| Formula | Space group | Theory | Result | experimental value |
|---|---|---|---|---|
| Zn₂GeO₄ | R3̄, No. 148 | revTPSS | lattice constant a 14.387 Å; lattice constant c 9.596 Å | a = 14.27, c = 9.581 Å (diffraction) |
| cubic CaTiO3 | Pm-3m | r²SCAN+rVV10 | cohesive energy 6.58 eV per atom | - |
| rock-salt KBr | Fm-3m | RPBE | volume 42 Å³/atom | volume = 35.69 Å³/atom (diffraction) |
| InSb-I | - | HSEsol | electronic permittivity 14.0 | electronic permittivity = 15.7 (used at 9-11 um) |